Nd3TiSb5 (P63/mcm): calculated and measured properties

Volume. Calculations give 26.95 Å³/atom with r2SCAN meta-GGA and 26.53 Å³/atom with r2SCAN+rVV10. Measurements give 26.08 Å³/atom (295 K, diffraction).